Calculated properties

Formula, Space group, System, Theory, Remark, Result, measured
Ag16Hg8PtGe7O32, P1, -, DFT (r2SCAN), -, V/N 15 Å^3/atom, -
Y₂SnSb, "Cmcm, orthorhombic", (101)-oriented surface, r2SCAN+rVV10, -, surface energy per unit area 0.9 J m-2, -
rutile tin dioxide, -, -, B3LYP, -, calculated minimum direct band gap 2.83 eV; ρ 6.75 g/cm3; energy above the lowest-energy combination of other phases -395 meV atom⁻¹, "band gap = 3.6 eV (tetragonal), density = 6950 kg/m³ (tetragonal, 293 K)"
LaScSi, I4/mmm, -, DFT (r2SCAN), -, modulus of rigidity (G) 43 GPa; E-modulus 106 GPa, -
Rb2AgPS4, P-1, -, DFT (r2SCAN), -, ρ 3.29 g/cm3; energy above the lowest-energy combination of other phases -6 meV atom⁻¹; energy of cohesion 3.33 eV/atom, -
Ba4Hf3S10, I4/mmm, -, hybrid DFT (HSE06), -, calculated E_gap 1.4 eV, -
Sn₃WO₆, "C2/c, monoclinic", -, hybrid DFT (HSE06), -, calculated E_gap 2.5 eV, -
π-Mg₃FeAl₉Si₅, -, -, DFT (r2SCAN), -, ρ 2.89 g/cm3; energy above the lowest-energy combination of other phases 32 meV atom⁻¹; energy of cohesion 3.71 eV/atom; D(EF) 0.21 per eV per atom, -
HfZr₅N₅, "C2/m, monoclinic", boron at an interstitial site (Bᵢ), DFT (r2SCAN), -, B binding energy (one added atom) 1.52 eV; excess volume of the cell with one added B atom over the pristine cell 4.5 Å³; M_tot(host cell + one B atom) − M_tot(host cell) 0.00 μ_B, -
HfTiAl, P63/mmc, -, DFT (r2SCAN), -, maximum magnetic moment on an individual atom 0.75 μ_B; saturation magnetisation μ_0M_s 0.00 T; magnitude of the spin polarisation P at the Fermi energy 0.00 %; FM stabilisation energy against the most favourable competing order -24 meV per magnetic atom, -
Ag₅Au₂Al, "Pbam, orthorhombic", -, DFT (r2SCAN), -, V/N 17 Å^3/atom, -
ordered BeSe₀.₅S₀.₅, "P-4m2, tetragonal", -, hybrid DFT (HSE06), -, calculated E_gap 3.4 eV, -
BaUO4, Pbcm, -, DFT (r2SCAN), -, formation energy -3.4 eV/atom, "formation enthalpy = -1993.8 kJ/mol, or -3.4441 eV/atom (298.15 K, solution calorimetry)"
Sc₃Sb, "Cmcm, orthorhombic", -, r2SCAN+rVV10, the magnetic order is undecided, maximum magnetic moment on an individual atom 0.28 μ_B; saturation magnetisation μ_0M_s 0.12 T; magnitude of the spin polarisation P at the Fermi energy 24 %; FM stabilisation energy against the most favourable competing order 0.4 meV per magnetic atom, -
Sc₂SbTe, "R-3m, rhombohedral", -, r2SCAN+rVV10, -, net magnetic moment μ 0.0 Bohr magnetons per atom, -
strontium metatantalate, "Pnma, orthorhombic", -, r2SCANh, -, calculated E_gap 4.7 eV, "band gap = 4.4 eV (powder, diffuse-reflection absorption spectroscopy)"